Calculated properties

PBE+D3(BJ) run on zinc-blende AlAs in F-43m, at 2 GPa (remark: without LO-TO splitting) finished: maximum zone-center phonon frequency (no LO-TO splitting) = 371 1/cm; vs experimental value: AlAs (zinc blende, F-43m) at ambient pressure: highest zone-centre phonon = 363 cm⁻¹ (Raman)
r2SCAN run on orthorhombic O3SnTi in Amm2, under 10 GPa pressure finished: hole effective mass (harmonic mean over directions) = 0.426 m0
PET-OMat-S+D3(BJ) (machine-learned potential) run on monoclinic CsF2N2Re in C2/c, +2% [100] uniaxial strain, lateral dimensions fixed finished: energy relative to the unstrained structure = 1.172 meV/atom, stress along the uniaxial loading direction (positive for tension) = 0.926 GPa
PBEsol run on MgZn in Pm-3m, at 5 GPa (remark: without LO-TO splitting) finished: maximum zone-center phonon frequency (no LO-TO splitting) = 244 1/cm
PBEsol run on defect chalcopyrite HgIn2Te4 in I-4 finished: heat of formation = -0.3 eV/atom
MACE-MPA-0 (machine-learned potential) run on Au3Cu3Sn2 in R-3m finished: volume = 17 Å^3/atom
r2SCAN run on tetragonal Au2In in I4/mmm, in the unit cell of Au2Al finished: theoretical band gap = 0.0 eV
PBEsol run on tetragonal Al3As2Sb in I-4m2 (remark: doubtful) finished: static k value = 13